Computed values

RbCuSe in I4/mmm, No. 139 by r2SCAN+D3(BJ)-ATM => mean electron effective mass 0.52 electron masses
In<sub>4</sub>NSb<sub>3</sub> in P3m1, No. 156 by mBEEF => volume 30.0 Å³ per atom
MoPd<sub>3</sub> in R-3m, No. 166 by OFR2 => density of states within about 0.2 eV of the Fermi level 0.995 states/eV per atom, mean Fermi velocity 4.023 10⁵ m/s
TaCo2Ga in I4/mmm by MACE-MPA-0 (machine-learned potential) => volume 13.0 Å³ per atom [expt.: TaCo2Ga (Fm-3m): volume 12.99 Å³/atom (diffraction)]
MgZnO<sub>2</sub> in P-6m2, No. 187, ε_[1-100] = +0.8%, uniaxial by PET-MAD-S 1.6 (machine-learned potential) => energy relative to the unstrained cell 0.162 meV/atom, uniaxial stress, positive in tension 0.710 GPa
Be<sub>3</sub>CdTe<sub>4</sub> in P-43m, No. 215 by r2SCAN => lowest optical phonon at the zone centre (negative if imaginary) 65.95 cm⁻¹, mean lattice thermal conductivity at 300 K 10.99 W/(m K), mean lattice thermal conductivity at 300 K with a single isotope of each element 11.62 W/(m K)
CsLiTe in P4/nmm by rSCAN => calculated band gap 2.65 eV
YZrBi in I4/mmm, No. 139, keeping the ScZrBi lattice by PBEsol => lowest optical phonon at the zone centre (negative if imaginary) 66.49 cm⁻¹